We ran DFT (PBE) on orthorhombic ScPb2NbO6 (#25) (+1.5% axial strain in the [010] direction) and found that its theoretical E_g^dir is 2.235 eV. In experiments on unstrained ScPb2NbO6 (alloy, Pm-3m), the band gap is 3.2 eV (optical absorption edge).

We ran HSE06@PBE on cubic indium phosphide (#216) (+1.5% axial strain in the [110] direction) and found that its theoretical E_g^dir is 1.151 eV. As measured, unstrained InP (cubic, F-43m) has a band gap of 1.34 eV (293 K).

We ran DFT (PBEsol) on InAlN2 (P3m1) and found that its theoretical E_g^dir is 0.687 eV. Experimentally, Al0.5In0.5N (alloy, wurtzite, P63mc) has an optical gap of 2.56 eV (film, sputtered on sapphire, degenerate n-type 10^20-10^21 cm-3, Burstein-Moss shifted).

We ran DFT (PBEsol) on trigonal InAl2BP4 (#156) (+1.5% axial strain in the [0001] direction) (remark: doubtful: the gap is so narrow that the bands may be crossed or inverted) and found that its theoretical E_g^dir is 0.100 eV.

When rhombohedral boron carbide is calculated with HSE06 hybrid DFT, the theoretical E_g^dir is 2.527 eV. In experiments on B4C (R-3m), the band gap is 2.0 eV (icosahedral).

We ran HSE06@PBE on orthorhombic GaB5N4P2 (#38) (at a pressure of 3 GPa) and found that its theoretical E_g^dir is 1.163 eV.

We ran HSE06@PBE on rutile-type CaBr2 (P42/mnm) (-1% uniaxial strain along [110]) and found that its theoretical E_g^dir is 5.843 eV.

When Hg2ZnCd3SSe5 (P3m1) is calculated with RPBE (remark: doubtful: the gap is so narrow that the bands may be crossed or inverted), the theoretical E_g^dir is 0.029 eV.

When Hg3ZnTe4 (P-4m2) is calculated with HSE06 hybrid DFT, the theoretical E_g^dir is 0.247 eV.

When tetragonal magnesium orthosilicate (Mg2SiO4) (#139) (at a pressure of 10 GPa) is calculated with PBE+D3(BJ), the theoretical E_g^dir is 4.866 eV. Experiment gives Mg2SiO4 (forsterite, Pnma) at ambient pressure a band gap of 7.8 eV.

We ran SCAN on ZrSiO4 (F-43m) (at 1.5 GPa) and found that its theoretical E_g^dir is 5.410 eV.

We ran DFT (PBEsol) on rhombohedral KNbS3 (#160) (+1.5% axial strain in the [0001] direction) and found that its theoretical E_g^dir is 1.277 eV.

When hexagonal perovskite cesium magnesium chloride (uniaxial strain ∥ [0001]: +1.5%, transverse dimensions constant) is calculated with HSE03, the theoretical E_g^dir is 6.146 eV. In the lab, unstrained CsMgCl3 (P63/mmc) shows a band gap of 8.5 eV.

When monoclinic In2Al2BAs5 (#8) ((001)-plane biaxial strain: -3%, cell clamped out of plane) is calculated with HSE06@PBE, the theoretical E_g^dir is 1.106 eV.

We ran PBE0@PBE on InB3N2P2 (Imm2) and found that its theoretical E_g^dir is 1.832 eV.

When wurtzite aluminum antimonide is calculated with DFT (PBE), the theoretical E_g^dir is 0.960 eV. As measured, AlSb (F-43m) has a smallest direct gap of 2.3 eV (300 K).